DFT-r2SCAN gives C2MoV (P4/mmm, No. 123) a density of states within about 0.2 eV of the Fermi energy of 0.536 states/eV per atom and a mean carrier speed at the Fermi energy of 5.604 10⁵ m/s.

PBE+U predicts that CrLi4MnO6 (C2/c, No. 15) has an enthalpy of formation of -2.22 eV/atom.

As measured, unstrained SnO2 (rutile, P42/mnm) has an electron mass of 0.24 m_e. DFT-PBE gives rutile SnO2 (P42/mnm) (-2% biaxial strain in the (001) plane) a CBM effective mass of 0.17 m_0.

DFT (LDA) gives CrGa2Mn (Fm-3m, No. 225) an atomic volume of 12.4 Å^3/atom.

PET-OMat-S (machine-learned potential) predicts that Li2O6TiW (R3, No. 146) has a min. optical phonon freq. at Γ (imag. as negative) of 151.6 cm⁻¹.

PBE+U gives Rb4Co3ZnF12 (Cmmm) a unit cell dimension a of 8.274 Å, a unit cell dimension b of 16.52 Å and a length of lattice vector c of 4.277 Å.

PET-OMat-S (machine-learned potential) predicts that S8Sn3Zr (R-3m, No. 166) (remark: without LO-TO splitting) has a highest phonon wavenumber at q = 0 (without LO–TO splitting) of 311 cm⁻¹.

PET-OMat-S+D3(BJ) (machine-learned potential) gives ScB5N6 (P-62m) an atomic volume of 9.3 Å^3/atom.

DFT (LDA) gives CuMgZn (Imma, No. 74) (+3.6% uniaxial strain parallel to [100]) an atomic volume of 14.3 Å^3/atom.

In experiments on In0.5Ga0.5N (alloy, wurtzite, P63mc), the band gap is 1.75 eV (film, 295 K, optical absorption). PBE0 gives ordered In0.5Ga0.5N (P3m1, No. 156) a calculated min. direct gap of 2.091 eV.

DFT-r2SCAN gives Ni2O6ScV (P21/m, No. 11) a maximum spin magnetic moment on a single atom of 1.650 Bohr magnetons.

SCAN predicts that VMo4Si10 (I4/mmm) (+1.6% uniaxial strain along [001]) has an atomic volume of 13.3 Å^3/atom.